TlAlSiO4 (P21/c): theory against experiment

Volume. Calculations give 15.06 Å³/atom with r²SCAN and 14.68 Å³/atom with r²SCAN+rVV10. Measurements give 15.04 Å³/atom (diffraction).